Computed values

optB88-vdW gives trigonal LaCoPoO<sub>6</sub> (P312, #149) a volume of 14 Å³ per atom.
HSE06 predicts that cubic ordered PdAl<sub>0.25</sub>Ga<sub>0.75</sub> (Im-3m, #229) has a volume of 14 Å³ per atom.
LDA gives tetragonal ZrTe (P4/nmm, #129) a volume of 23 Å³ per atom. Measurements on ZrTe (P-6m2) find a volume of 23.68 Å³/atom (diffraction).
SCAN gives double perovskite LiBa<sub>2</sub>ReO<sub>6</sub> a volume of 13 Å³ per atom.
r2SCAN predicts that trigonal InGaAlN<sub>3</sub> (P3m1, #156) (-1% uniaxial strain along [0001]) has a volume of 12 Å³ per atom.
r2SCAN gives tetragonal W<sub>2</sub>MoNi (P4/mmm, #123) a volume of 14 Å³ per atom.
r2SCAN predicts that Rb5AgC2O6F2 (Pm) has a volume of 18 Å³ per atom.
HSE06 predicts that YSc2AlN4 (R-3m) (+1.6% biaxial strain in the (10-10) plane) has a volume of 12 Å³ per atom.
SOGGA gives In4NP3 (Cm) a volume of 22 Å³ per atom.
HSE06 predicts that BaLaZn2Si2 (P-3m1) has a volume of 25 Å³ per atom.
PBEsol predicts that rhombohedral Ba<sub>2</sub>PtSe (R-3m, #166) has a volume of 33 Å³ per atom.
vdW-DF2 gives ordered Al$_{0.25}$In$_{0.25}$Ga$_{0.5}$OF (Amm2) a volume of 13 Å³ per atom.
PBEsol gives orthorhombic BaCa<sub>2</sub>ZnO<sub>4</sub> (Cmmm, #65) a volume of 14 Å³ per atom.
LDA gives ScSbSe (P4/nmm) (+1.5% uniaxial strain along [001]) a volume of 23 Å³ per atom.
r2SCAN gives monoclinic TaWRu<sub>4</sub>Ag<sub>2</sub> (C2/m, #12) a volume of 15 Å³ per atom.
PET-OMat-S (machine-learned potential) gives monoclinic CSi<sub>7</sub> (Cm, #8) a volume of 17 Å³ per atom.